Computed values

| Formula | Space group | Theory | Hole effective mass (harmonic mean over directions) [mₑ] | experiment |
|---|---|---|---|---|
| Bi₂O₂Se (bismuth oxyselenide) | I4/mmm, No. 139 | HLE17 | 0.569 | hole mass = 2.41 m_e (single crystal, longitudinal, ARPES) |
| BeCdSiO₄ | I4̄, No. 82 | TM | 1.865 | - |